Simulation summary

| Compound | Symmetry | Case | Theory | Remark | Result | experiment |
|---|---|---|---|---|---|---|
| Ba2Al2Se5 | P-3m1 | - | optB88-vdW | doubtful | reciprocal of the direction-averaged inverse hole effective mass 0.786 m0 | - |
| PtSi4C4Sn | #156 | (11-20) in-plane biaxial strain of +1% | PBEsol | without LO-TO splitting | maximum zone-center phonon frequency (no LO-TO splitting) 872 cm^-1 | - |
| W8NbMo | #2 | - | HSE06 | - | heat of formation -0.03 eV per atom | - |
| TaNbCo6Al4 | #139 | (001) in-plane biaxial strain of -1.5% | WC | - | calculated VBM–CBM gap 0.00 eV | - |
| Sc2S | #129 | (100) in-plane biaxial strain of -0.75% | PET-OMat-S (machine-learned potential) | - | lowest optical-branch frequency at the BZ center (negative for an imaginary mode) 92.60 cm^-1 | - |
| Ti3TaNi2 | Fmm2 | on the lattice of Zr3TaNi2 | HSEsol | - | calculated VBM–CBM gap 0.00 eV | - |
| Sc4CS3 | I4/mmm | - | N12 | - | atomic volume 15.8 Å³/atom | - |
| CoAlSi | #216 | - | N12 | - | density of states N(E) averaged over approximately EF ± 0.2 eV 0.617 states/eV per atom; mean Fermi velocity ⟨vF⟩ 5.853 10⁵ m/s; Hill shear modulus 57.18 GPa; Hill-averaged Young's modulus 153.7 GPa; elastic stiffness constant C11 239.4 GPa; elastic stiffness constant C12 127.0 GPa | - |
| AgInSb | #46 | - | r²SCAN | - | density of states N(E) averaged over approximately EF ± 0.2 eV 0.419 states/eV per atom; direction-averaged Drude plasma frequency 5.975 eV; orientationally averaged ρλ figure of merit 12.93 10⁻¹⁶ Ω m² | - |
| FeMo3Al2 | #156 | - | PBEsol | not the ground state | heat of formation -0.08 eV per atom | - |
| ordered Ba0.5Sr0.5Te | #160 | - | TASK | - | reciprocal of the direction-averaged inverse hole effective mass 0.490 m0 | - |
| Li2SrI4 | #12 | - | G0W0+BSE | - | binding energy Eb of the lowest-energy direct exciton 1.057 eV; lowest dipole-allowed exciton energy 5.365 eV; n at 589 nm including e–h interaction 1.871 | - |
| Ga4AsSb3 | P3m1 | - | r²SCAN | - | lowest optical-branch frequency at the BZ center (negative for an imaginary mode) 39.57 cm^-1 | - |
| silver aluminum disulfide | #115 | external pressure of 1.5 GPa | rev-vdW-DF2 | - | atomic volume 20.9 Å³/atom | AgAlS2 (P3m1) at ambient pressure: volume 18.14 Å³/atom (diffraction) |
| TiO2(B) | C2/m | - | r²SCAN | - | cell parameter a 12.21 Å; lattice parameter b 3.744 Å; unit-cell parameter c 6.560 Å; theoretical density 3.699 g cm⁻³; mean nearest-neighbour distance 1.856 Å; lattice parameter β (conventional cell) 107.0 degrees | a = 12.179, b = 3.741, c = 6.525 Å (powder, diffraction, on the paper's own axes), density 3.73 g/cm³ (TiO2(B), monoclinic) |
| litharge (lead monoxide) | - | +1.6% [100] uniaxial strain | rVV10 | - | energy relative to the unstrained structure 0.058 meV/atom; uniaxial stress σ (positive in tension) 0.060 GPa | - |